According to r²SCAN, NaAuCo2O4 (C2/m, no. 12) has a volume of 11 Å³ per atom.
According to r²SCAN, PtAl4Si (R-3m, no. 166) has a volume of 18 Å³ per atom.
According to PET-OMat-S (machine-learned potential), MnNi2 (I41/amd, no. 141) has a volume of 12 Å³ per atom.
According to r²SCAN, Mg2Au3Ag3Hg (Cm, no. 8) has a volume of 18 Å³ per atom.
At the r²SCAN level, Ta2Nb7 (C2/m, no. 12) shows a volume of 18 Å³ per atom.
According to vdW-DF-cx, Cs2HfBrCl4I (I4mm, no. 107) has a volume of 34 Å³ per atom.
According to r²SCAN, Mg2Cd4S4TeSe (Cm) has a volume of 27 Å³ per atom.
According to SevenNet-0 (machine-learned potential), Ti3Pt5 (P4/mmm, no. 123) has a volume of 16 Å³ per atom. In experiments on Ti3Pt5 (Ibam), the volume is 15.21 Å³/atom (diffraction).
According to PBEsol, Cs2AuCuSeS (P1) (remark: doubtful: it relaxed to a cell whose proportions differ from the given one's by over 8%) has a volume of 36 Å³ per atom.
At the MACE-MPA-0 (machine-learned potential) level, Zr2NbVN4 (P1) shows a volume of 11 Å³ per atom.
According to PBEsol+U, Ba2TiSnO6 (P4/mmm) has a volume of 13 Å³ per atom.
According to PET-OMat-S+D3(BJ) (machine-learned potential), Pt4Ag2Se5S (Cm, no. 8) has a volume of 20 Å³ per atom.
According to r²SCAN, MgLaSc2Pd4 (R-3m, no. 166) has a volume of 20 Å³ per atom.
At the r²SCAN level, Pt3Cu2 (P4/m) shows a volume of 14 Å³ per atom.
According to HSE06, CsLi3Ta2Nb2S12 (C2/m, no. 12) has a volume of 20 Å³ per atom.
According to PBEsol, La2Ni3PtSi3Ge (P-4m2) has a volume of 16 Å³ per atom.
At the r2SCAN-L level, MgO (Fm-3m) shows a volume of 9 Å³ per atom. Experimentally, it has a volume of 9.35 Å³/atom (300 K, diffraction).
At the MACE-MPA-0 (machine-learned potential) level, Ca4CoNi3O4 (Fmmm, no. 69) shows a volume of 16 Å³ per atom.
According to HSE06, Ag6Te2Se6BrCl (R3m) has a volume of 29 Å³ per atom.
At the SevenNet-0+D3(BJ) (machine-learned potential) level, Bi2Si2O7 (C2/m, no. 12) shows a volume of 14 Å³ per atom.
According to PBEsol, NaTmS2O8 (P21/m, no. 11) has a volume of 13 Å³ per atom.
According to PBEsol, Rh3Ni5 (Cmmm) has a volume of 12 Å³ per atom.
According to PET-OMat-S+D3(BJ) (machine-learned potential), Li2UBr6 (C2/m, no. 12) has a volume of 28 Å³ per atom.
According to HSE06, Ca2SiO4 (C2/c, no. 15) has a volume of 14 Å³ per atom. In the lab, Ca2SiO4 (P21/c) shows a volume of 12.37 Å³/atom (diffraction).
According to PBEsol, MnIr2Ga4 (C2/m, no. 12) has a volume of 15 Å³ per atom.
At the HSE06 level, Sr2NH (Fd-3m, no. 227) shows a volume of 20 Å³ per atom.
At the MACE-MPA-0 (machine-learned potential) level, LiCdInSe3 (Cm, no. 8) shows a volume of 28 Å³ per atom.
At the HSE06 level, CdHgTeS (Cc, no. 9) shows a volume of 30 Å³ per atom.
According to r2SCAN+SOC, LaAuGaAl2 (Imm2, no. 44) has a volume of 21 Å³ per atom.
At the HSE06 level, LaSnO (P4/nmm) shows a volume of 23 Å³ per atom.
According to PET-OMat-S+D3(BJ) (machine-learned potential), ScSb3Se4S2 (Pm, no. 6) has a volume of 25 Å³ per atom.
At the PBEsol level, CdBeHg2Te4 (I-42m, no. 121) shows a volume of 31 Å³ per atom.